First-principles data

Nb2O5 (C2/m), +1.6% uniaxial strain along [100] by SOGGA11 (remark: doubtful: it relaxed to a cell whose proportions differ from the given one's by over 8%) => V/N 18.5 Å3/atom; vs expt.: unstrained Nb2O5 (C2/m): volume = 14.64 Å³/atom (diffraction)
double perovskite Cs2NaInBr6 by TM => V/N 33.6 Å3/atom
Rb3K3TeS2Se3 (No. 146), +1.5% uniaxial strain along [1-100] by HSE => V/N 38.0 Å3/atom
CdZnSe2 (Pmc21) by SG4 => V/N 25.2 Å3/atom
Cs2YbCl4 (No. 139) by r2SCAN50 => V/N 36.3 Å3/atom
Y2TaVO8 (No. 119) by PET-OMAD-S (machine-learned potential) => V/N 13.8 Å3/atom
LaYSc2Au4Si4 (No. 12) by r²SCAN => V/N 20.0 Å3/atom
CdPbTeO6 (No. 149) by SevenNet-l3i5 (machine-learned potential) => V/N 14.2 Å3/atom
RuRhP (No. 216) by GGA-PBEsol => V/N 13.8 Å3/atom
MgCaTe2 (No. 123) by r2SCAN+SOC => V/N 29.7 Å3/atom
CuVO3 (Cmcm) by HSE => V/N 14.3 Å3/atom
K3AuSe2 (No. 167) by GGA-PBEsol => V/N 34.1 Å3/atom; vs expt.: volume = 34.49 Å³/atom (diffraction)
GaAl7N4P4 (No. 160) by HSE => V/N 15.0 Å3/atom
Al2S3 (No. 109) by SCAN+rVV10 => V/N 23.4 Å3/atom
In4Ga2As3Sb3 (No. 156) by PET-MAD-S 1.6 (machine-learned potential) => V/N 29.7 Å3/atom
SnTe (No. 166) by r2SCAN+rVV10 => V/N 33.6 Å3/atom; vs expt.: SnTe (Fm-3m): volume = 31.11 Å³/atom (diffraction)